Q: What does r2SCAN give for HfSiO4 in P-6m2, #187 (-2% (10-10) biaxial strain)?
A: The lowest zone-centre optic mode frequency (negative when imaginary) is -84.99 cm-1, the relative permittivity εr (electronic contribution, averaged over directions) is 2.165 and the mean long-wavelength refractive index is 1.471.
When unstrained HfSiO4 (phase not stated) is measured, the electronic permittivity is 3.8.

Q: What does r2SCAN give for NbP in I4_1md, #109?
A: The V/N is 16.1 A^3/atom.

Task: estimate the PBEsol result for PtPdTe4 in C2/m, #12 (+1.6% (001) biaxial strain, out-of-plane dimension fixed).
Answer: N(E) within ~0.2 eV of EF 0.456 states/eV per atom, energy difference ΔE with respect to the unstrained lattice 5.724 meV atom⁻¹ and mean in-plane stress (negative in compression) 2.273 GPa

Q: What does MACE-MPA-0 (machine-learned potential) give for K4CrPtF12 in R-3m, #166 (+1% (0001) biaxial strain)?
A: The energy difference ΔE with respect to the unstrained lattice is 0.259 meV atom⁻¹ and the mean in-plane stress (negative in compression) is 0.225 GPa.

Task: estimate the r2SCAN result for Bi7Sb in R3m, #160 (-2% strain applied along the [0001] axis).
Answer: energy difference ΔE with respect to the unstrained lattice 1.106 meV atom⁻¹ and uniaxial stress (+ tensile, − compressive) -0.485 GPa

Task: estimate the PBEsol result for TiSi in Cmmm, #65 (+1.5% (001) biaxial strain).
Answer: lowest zone-centre optic mode frequency (negative when imaginary) 144.2 cm-1

Task: estimate the HSE06@PBE result for AuNaTe4 in P2/c, #13.
Answer: calculated VBM–CBM gap 0.94 eV

Task: estimate the PBE0@PBE result for Ge4SSe2Te in Pm, #6 (+1% strain applied along the [100] axis).
Answer: calculated Eg (direct) 1.821 eV

Task: estimate the PBE result for Y2HfTiO7 in Cm, #8 (-3% (010) biaxial strain).
Answer: calculated Eg (direct) 4.259 eV

Task: estimate the r2SCAN result for Ta in Im-3m, #229.
Answer: V/N 18.1 A^3/atom
As measured, Ta (Im-3m) has a volume of 18.06 Å³/atom (diffraction).

Task: estimate the PBEsol result for Zn3S2Se in P3m1, #156 (at a pressure of 6 GPa).
Answer: relative change in volume ΔV/V0 -6.730 %

Task: estimate the r2SCAN result for Ga4AlP5 in R3m.
Answer: orientationally averaged effective hole mass (harmonic average) 0.252 m_e